[DFT (PBE)] ordered Cd0.2Hg0.8Se (I-4m2): volume = 30.6 A^3/atom
[DFT (PBEsol)] LiCaHSiO4 (P21): volume = 10.7 A^3/atom
[PET-OMAD-S (machine-learned potential)] Zr5CuSn3 (P63/mcm), -3% uniaxial strain along [11-20]: strain energy = 10.44 meV per atom, uniaxial tensile stress (negative in compression) = -5.557 GPa
[DFT (PBEsol)] Ba2OS (R-3m), (0001)-plane biaxial strain: -1%: min. optical phonon freq. at Γ (imag. as negative) = 65.07 cm^-1, average electronic part of the relative permittivity = 4.954, directionally averaged long-wavelength refractive index = 2.226
[DFT (PBE)] Be3AlPBi2 (P-6m2), P = 8 GPa: unit cell dimension a = 3.680 angstrom, c-axis lattice parameter = 10.78 angstrom, density = 6.606 g/cm³, mean nearest-neighbor separation = 2.313 angstrom, shortest P–neighbor distance in the first coordination shell = 2.043 angstrom, longest P–X distance (X = first-shell neighbor) = 2.124 angstrom
[r2SCAN meta-GGA] CuCdGaO3 (P3m1), at 12 GPa: unit cell dimension a = 2.999 angstrom, c-axis lattice parameter = 8.014 angstrom, density = 7.812 g/cm³, mean nearest-neighbor separation = 2.066 angstrom, shortest O–neighbor distance in the first coordination shell = 1.975 angstrom, longest O–X distance (X = first-shell neighbor) = 2.251 angstrom
[PET-OMat-S+D3(BJ) (machine-learned potential)] Na5H7Se4O18 (P-1), (010)-plane biaxial strain: +1.2%: strain energy = 0.649 meV per atom, average in-plane normal stress (+ tensile, − compressive) = 0.699 GPa
[DFT (PBE)] cubic Ag2O (Pn-3m), uniaxially strained by +1.6% along [110]: strain energy = 0.031 meV per atom, uniaxial tensile stress (negative in compression) = 0.055 GPa
[HSE06@PBE] HfO2 (P-3m1): calculated smallest valence-to-conduction band gap at the same k-point = 6.757 eV [experiment: HfO2 (phase not stated): smallest direct gap = 5.9 eV]
[HSE06@PBE] Ta2O5 (Pmmn), biaxially strained by -1.5% in the (001) plane, cell otherwise fixed: calculated smallest valence-to-conduction band gap at the same k-point = 4.811 eV [experiment: unstrained Ta2O5 (Amm2): band gap = 4.0 eV (powder, diffuse reflectance)]
[DFT (PBE)] Sb3GaSe4Te2, 2D sheet, under an in-plane biaxial strain of +0.5% (remark: doubtful: the k-points may have missed a band edge, or a crossing of bands): ionization energy = 5.08 eV
[DFT (PBEsol)] MgGeN2 (P3m1), (0001)-plane biaxial strain: -0.5%: calculated band gap = 0.24 eV [experiment: MgGeN2 (Pna21): band gap = 4.28 eV (film, optical transmittance)]